Computed values

We ran PET-OMat-S (machine-learned potential) on cubic TiC (No. 225) (at the lattice parameters of HfC) (remark: without LO-TO splitting) and found that its top zone-centre optical mode is 279 cm-1.
When rhombohedral IrCo<sub>3</sub>Si<sub>4</sub> (No. 146) (+2% [0001] uniaxial strain, lateral dimensions fixed) is calculated with r²SCAN (remark: without LO-TO splitting), the top zone-centre optical mode is 415 cm-1.
We ran PET-OMAD-S (machine-learned potential) on ZrSn3S6Te2 (Cm) (remark: without LO-TO splitting) and found that its top zone-centre optical mode is 328 cm-1.
We ran SevenNet-0 (machine-learned potential) on tetragonal Ba<sub>2</sub>TiRuO<sub>6</sub> (No. 123) (remark: without LO-TO splitting) and found that its top zone-centre optical mode is 608 cm-1.
When orthorhombic Cd<sub>2</sub>HgS<sub>3</sub> (No. 44) ((001) plane strained biaxially by -2.25%) is calculated with MACE-MPA-0+D3(BJ) (machine-learned potential) (remark: without LO-TO splitting), the top zone-centre optical mode is 282 cm-1.
When hexagonal CdS is calculated with CHGNet 0.3.0+D3(BJ) (machine-learned potential) (remark: without LO-TO splitting), the top zone-centre optical mode is 288 cm-1. As measured, CdS (F-43m) has a highest zone-centre phonon of 246 cm⁻¹ (film, 4.1 nm, 100 K, in situ resonant Raman).
We ran GGA-PBEsol on cubic CaCl<sub>2</sub> (No. 225) (remark: without LO-TO splitting) and found that its top zone-centre optical mode is 194 cm-1.
We ran GGA-PBE on cubic FeAu<sub>3</sub> (No. 221) (remark: not the ground state; without LO-TO splitting) and found that its top zone-centre optical mode is 152 cm-1.
When cubic perovskite SrTaO<sub>3</sub> is calculated with MACE-MPA-0 (machine-learned potential) (remark: without LO-TO splitting), the top zone-centre optical mode is 559 cm-1.
We ran GGA-PBE on MgPb2S2Se (Immm) (-1.2% biaxial strain in the (001) plane) (remark: without LO-TO splitting) and found that its top zone-centre optical mode is 206 cm-1.
We ran PET-OMAD-S (machine-learned potential) on CoNiAl2 (P4/mmm) (+2.4% biaxial strain in the (100) plane, other dimensions held) (remark: without LO-TO splitting) and found that its top zone-centre optical mode is 342 cm-1.
When rock-salt ScN ((001) plane strained biaxially by -3%) is calculated with r²SCAN (remark: without LO-TO splitting), the top zone-centre optical mode is 398 cm-1. As measured, ScN (Fm-3m) has a highest zone-centre phonon of 340.7 cm⁻¹ (film, spectroscopic ellipsometry).
We ran DFT-LDA on trigonal MgBeO<sub>2</sub> (No. 156) (remark: without LO-TO splitting) and found that its top zone-centre optical mode is 873 cm-1.
When cubic Lu<sub>3</sub>ScS<sub>4</sub> (No. 221) is calculated with r²SCAN (remark: without LO-TO splitting), the top zone-centre optical mode is 312 cm-1.
When rhombohedral YAl<sub>3</sub>O<sub>6</sub> (No. 148) is calculated with MACE-MPA-0+D3(BJ) (machine-learned potential) (remark: without LO-TO splitting), the top zone-centre optical mode is 685 cm-1.
When hexagonal ordered InSe<sub>0.5</sub>S<sub>0.5</sub> (No. 187) is calculated with PBE+D3 (remark: without LO-TO splitting), the top zone-centre optical mode is 269 cm-1.